{"compound": "Au", "space_group": "R-3m", "method": "HISS+SOC", "remark": "doubtful: it includes the strain energy of another functional's geometry", "structural energy difference ΔE relative to the fcc phase [meV per atom]": 21.24}
{"compound": "Ba₂LiCu", "space_group": "P4/mmm", "method": "r²SCAN+D3(BJ)", "heat of formation [eV/atom]": 0.1}
{"compound": "NiSi", "space_group": "P6₃/mmc", "method": "hybrid DFT (HSE06)", "calculated E_gap [eV]": 0.0, "observed": "NiSi (Pnma): band gap 0 eV (a metal, no gap)"}
{"compound": "SnSb₂Te₄", "space_group": "R-3m", "system": "-1.2% (0001) biaxial strain", "method": "DFT-LDA", "remark": "without LO-TO splitting", "highest-frequency Γ mode without LO–TO splitting [cm^-1]": 169, "observed": "unstrained SnSb2Te4 (rhombohedral septuple-layer, R-3m): highest zone-centre phonon 162.4 cm⁻¹ (single crystal, 300 K, Raman)"}
{"compound": "hexagonal Sb₂Te", "space_group": "P-3m1", "system": "+1.6% axial strain in the [1-100] direction", "method": "rVV10", "lowest zone-centre optic mode frequency (negative when imaginary) [cm^-1]": 25.45}
{"compound": "GaBNAs", "space_group": "Pmc2₁", "method": "hybrid DFT (HSE06)", "cell volume per atom [Å³ per atom]": 13}
{"compound": "BaCuInSn2", "space_group": "Imm2", "system": "on the lattice of BaPtInSn2", "method": "r²SCAN+SOC", "average DOS within approximately ±0.2 eV of the Fermi level [states/eV per atom]": 0.286}
{"compound": "Ti2O", "space_group": "Pnnm", "method": "hybrid DFT (HSE06)", "cell volume per atom [Å³ per atom]": 12}
{"compound": "MgZn2STe2", "space_group": "Imm2", "method": "DFT (r2SCAN)", "highest Γ-point phonon frequency of the simulation cell [cm^-1]": 327.8}
{"compound": "V₂GaC", "space_group": "R-3m", "method": "PET-MAD-S 1.6 (machine-learned potential)", "Voigt–Reuss–Hill shear modulus [GPa]": 103.4, "E_VRH [GPa]": 252.1, "single-crystal elastic constant C11 [GPa]": 281.0, "single-crystal elastic constant C12 [GPa]": 47.75, "single-crystal elastic constant C13 [GPa]": 102.6, "single-crystal elastic constant C33 [GPa]": 283.2}
{"compound": "RePt₂", "space_group": "Cmcm", "method": "hybrid DFT (HSE06)", "lowest zone-centre optic mode frequency (negative when imaginary) [cm^-1]": 98.32}
{"compound": "MoI₃", "space_group": "C2/m", "method": "vdW-DF-cx", "net magnetic moment μ [Bohr magnetons per atom]": 0.0}
{"compound": "Cd₃Pd", "space_group": "I4/mmm", "method": "DFT (r2SCAN)", "theoretical density [g cm⁻³]": 9.935, "mean nearest-neighbour (NN) spacing [Å]": 2.923, "a-axis lattice constant [Å]": 4.134, "unit cell dimension c [Å]": 8.678, "avg. NN distance at the Cd site (12 neighbors) [Å]": 2.972}
{"compound": "MgNiCuZn", "space_group": "F-43m", "system": "at 5 GPa", "method": "DFT (r2SCAN)", "remark": "without LO-TO splitting", "highest-frequency Γ mode without LO–TO splitting [cm^-1]": 333}
{"compound": "Ba2Lu2O5", "space_group": "P4/mmm", "method": "hybrid DFT (HSE06)", "calculated E_gap [eV]": 3.4}
{"compound": "ordered SiS₀.₅Te₁.₅", "space_group": "Cm", "method": "PET-OMAD-S+D3(BJ) (machine-learned potential)", "cell volume per atom [Å³ per atom]": 28}
{"compound": "SnPt2S6", "space_group": "C2/m", "method": "rVV10", "reciprocal of the direction-averaged inverse hole effective mass [m_0]": 0.730}
{"compound": "ordered Ca₂SiSe₃.₅S₀.₅", "space_group": "Pm", "method": "DFT (r2SCAN)", "lowest zone-centre optic mode frequency (negative when imaginary) [cm^-1]": 26.56, "ε_∞ (isotropic average)": 5.364, "orientationally averaged refractive index in the long-wavelength limit": 2.316}
{"compound": "Ta₂CSi", "space_group": "Pmn2₁", "method": "DFT (r2SCAN)", "heat of formation [eV/atom]": -0.4}
{"compound": "SiGe", "space_group": "P4322", "method": "DFT (r2SCAN)", "cell volume per atom [Å³ per atom]": 21}
{"compound": "Li₄NF", "space_group": "R-3m", "method": "DFT (r2SCAN)", "cell volume per atom [Å³ per atom]": 10}
{"compound": "Sr2PbO4", "space_group": "P21/m", "system": "on the lattice of Sr2GeO4", "method": "revPBE0", "calculated direct gap E_g,dir [eV]": 4.253, "observed": "Sr2PbO4 (Pbam): optical gap 1.75 eV (roughly, at room temperature, by diffuse reflectance, on a powder)"}
{"compound": "Ca₂LaNbO₆", "space_group": "R3", "method": "hybrid DFT (HSE06)", "calculated direct gap E_g,dir [eV]": 5.420}
{"compound": "beta-MoB", "space_group": "Cmcm", "system": "-0.5% (010) biaxial strain", "method": "DFT (r2SCAN)", "remark": "without LO-TO splitting", "highest-frequency Γ mode without LO–TO splitting [cm^-1]": 713}